{"compound": "rhombohedral Ge3SeS5", "space_group": "R3, rhombohedral", "method": "rev-vdW-DF2", "theoretical bandgap energy [eV]": 0.36}
{"compound": "orthorhombic Nb-Mo compound Nb11Mo", "space_group": "Cmmm, orthorhombic", "method": "DFT-r2SCAN", "theoretical bandgap energy [eV]": 0.00}
{"compound": "tetragonal lanthanum cobalt germanide (LaCoGe)", "space_group": "I41md, tetragonal", "method": "DFT-PBEsol", "theoretical bandgap energy [eV]": 0.00}
{"compound": "tetragonal ordered Mg0.25Cd0.75Te", "space_group": "I-42m, tetragonal", "system": "(110) in-plane biaxial strain of +0.75%", "method": "PBEsol+D3(BJ)", "theoretical bandgap energy [eV]": 1.02}
{"compound": "orthorhombic VOBr2 (vanadium oxydibromide)", "space_group": "Immm, orthorhombic", "system": "ferromagnetic (110) planes stacked antiferromagnetically", "method": "r2SCAN+D3(BJ)", "theoretical bandgap energy [eV]": 0.64}
{"compound": "tetragonal rubidium technetium oxide (Rb3TcO4)", "space_group": "I-42m, tetragonal", "system": "ε_[100] = -1%, uniaxial", "method": "DFT-PBEsol", "theoretical bandgap energy [eV]": 0.90}
{"compound": "hexagonal ordered Zr3Ga0.5Al0.5", "space_group": "P-6m2, hexagonal", "method": "DFT-HSE06", "theoretical bandgap energy [eV]": 0.00}
{"compound": "cubic indium sulfide (In3S4)", "space_group": "P-43m, cubic", "method": "OFR2", "theoretical bandgap energy [eV]": 0.00}
{"compound": "tetragonal Ru-Fe-Ga compound RuFe3Ga4", "space_group": "P4/mmm, tetragonal", "method": "DFT (LDA)", "theoretical bandgap energy [eV]": 0.00}
{"compound": "tetragonal Y-Fe-Cd compound YFeCd5", "space_group": "P4/mmm, tetragonal", "method": "DFT-HSE06", "remark": "not the ground state", "theoretical bandgap energy [eV]": 0.00}
{"compound": "FeIrNiGa", "space_group": "F-43m", "method": "optB88-vdW", "theoretical bandgap energy [eV]": 0.00}
{"compound": "orthorhombic HfZr2Pd4Ge2Si2", "space_group": "Immm, orthorhombic", "method": "DFT-HSE06", "theoretical bandgap energy [eV]": 0.00}
{"compound": "monoclinic CaAg2GeS3Se", "space_group": "P21, monoclinic", "method": "DFT-HSE06", "theoretical bandgap energy [eV]": 2.35}
{"compound": "hexagonal ZrVS2Se2", "space_group": "P-6m2, hexagonal", "system": "lattice parameters set to MoVS2Se2 values", "method": "DFT (LDA)", "theoretical bandgap energy [eV]": 0.00}
{"compound": "monoclinic rubidium calcium manganese telluride (Rb2CaMn2Te4)", "space_group": "C2/m, monoclinic", "system": "lattice parameters set to Cs2CaMn2Te4 values", "method": "DFT-HSE06", "theoretical bandgap energy [eV]": 2.69}
{"compound": "BaSrSn4O6", "space_group": "Amm2", "method": "DFT-HSE06", "theoretical bandgap energy [eV]": 1.20}
{"compound": "hexagonal MnS2 (manganese disulfide)", "space_group": "P63mc, hexagonal", "system": "parallel spin configuration", "method": "rev-vdW-DF2", "theoretical bandgap energy [eV]": 0.00, "measured": "MnS2 (Pa-3): band gap 2.0 eV (approximate value quoted from Zhou et al.)"}
{"compound": "tetragonal LaAsO4 (lanthanum arsenate)", "space_group": "I41/amd, tetragonal", "system": "(001) in-plane biaxial strain of -2%", "method": "DFT-PBEsol", "theoretical bandgap energy [eV]": 3.86}
{"compound": "trigonal Mo2V2STe7", "space_group": "P3m1, trigonal", "system": "+1% strain along the [0001] axis, no transverse cell relaxation", "method": "PBEsol+DMFT", "theoretical bandgap energy [eV]": 0.00}
{"compound": "Mo2ReSnS8", "space_group": "Pmm2", "system": "Pmm2 order with 57% unlike pairs", "method": "HSE06+D3(BJ)", "theoretical bandgap energy [eV]": 0.00}
{"compound": "tetragonal lead hafnium tin oxide (Pb2HfSnO6)", "space_group": "P4/mmm, tetragonal", "method": "DD-r2SCANH", "theoretical bandgap energy [eV]": 4.02}
{"compound": "rhombohedral Ga5B2P4Sb3", "space_group": "R3m, rhombohedral", "method": "DFT-HSE06", "theoretical bandgap energy [eV]": 0.35}
{"compound": "rhombohedral TaWCSi", "space_group": "R3m, rhombohedral", "method": "DFT-HSE06", "theoretical bandgap energy [eV]": 0.00}
{"compound": "monoclinic Sr2In2O2S3", "space_group": "C2/m, monoclinic", "method": "DFT-HSE06", "theoretical bandgap energy [eV]": 2.92}
{"compound": "orthorhombic tantalum selenide (Ta2Se5)", "space_group": "Pmmn, orthorhombic", "system": "(001) in-plane biaxial strain of -3%", "method": "rVV10", "theoretical bandgap energy [eV]": 0.32}
{"compound": "trigonal WMo3S7Se", "space_group": "P3m1, trigonal", "method": "rVV10", "theoretical bandgap energy [eV]": 0.46}
{"compound": "triclinic C14H14Cl2HgN2O", "space_group": "P-1, triclinic", "system": "under 3 GPa", "method": "HSE06+D3", "theoretical bandgap energy [eV]": 2.92}
{"compound": "monoclinic Pb3O4 (red lead)", "space_group": "P21/c, monoclinic", "system": "lattice parameters set to Sn3O4 values", "method": "HSE12s", "theoretical bandgap energy [eV]": 2.80, "measured": "unstrained Pb3O4 (P42/mbc): band gap 2.1 eV (powder, optical)"}
{"compound": "B-tantalum pentoxide", "system": "ε_[100] = -1.5%, uniaxial", "method": "DFT-r2SCAN", "theoretical bandgap energy [eV]": 3.72, "measured": "unstrained Ta2O5 (phase not stated): band gap 4.1 eV (approximate value)"}
{"compound": "tetragonal Rh-Pt compound RhPt8", "space_group": "I4/mmm, tetragonal", "system": "ε_[001] = -1.5%, uniaxial", "method": "r2SCAN+SOC", "theoretical bandgap energy [eV]": 0.00}
{"compound": "BaAg2O2", "space_group": "I41/amd", "method": "DFT-PBEsol", "theoretical bandgap energy [eV]": 1.84}
{"compound": "monoclinic ordered In0.5Ga1.5O3", "space_group": "Cm, monoclinic", "method": "DFT-HSE06", "theoretical bandgap energy [eV]": 3.29, "measured": "In0.5Ga1.5O3 (alloy): band gap 4.55 eV (PLD film)"}